Calculated properties

Formula	Space group	System	Method	B0 [GPa]	measured
GeHfIrMn	F-43m	-	vdW-DF3-opt1	217	-
AlLa4SbSe2	P2/m	-	SevenNet-l3i5 (machine-learned potential)	55	-
Al2Rh2Si	P-3m1	fixed Co2Al2Si cell	MACE-MPA-0 (machine-learned potential)	350	-
AsBiY2	P4/mmm	-	MACE-MPA-0 (machine-learned potential)	62	-
tetragonal thallium indium ditelluride	I4/mcm	-	DFT-LDA	32	bulk modulus = 19.4 GPa (tetragonal TlSe-type (B37), powder, high-pressure synchrotron XRD)
LiNi2	Pnma	fixed MgNi2 cell	DFT (PBEsol)	52	-
Hf8Co3Cu	C222	-	PET-OMat-S (machine-learned potential)	121	-
CuO4Y2	I4/mmm	fixed Ce2CuO4 cell	DFT (r2SCAN)	109	-
Cl6GaPd	P-1	-	PET-MAD-S 1.6 (machine-learned potential)	36	-
C3LuN6Y	Cm	-	PET-OMAD-S (machine-learned potential)	100	-
dizirconium carbide	P-3m1	-	DFT (PBEsol)	120	-
MoPt3	R-3m	-	hybrid DFT (HSE06)	279	-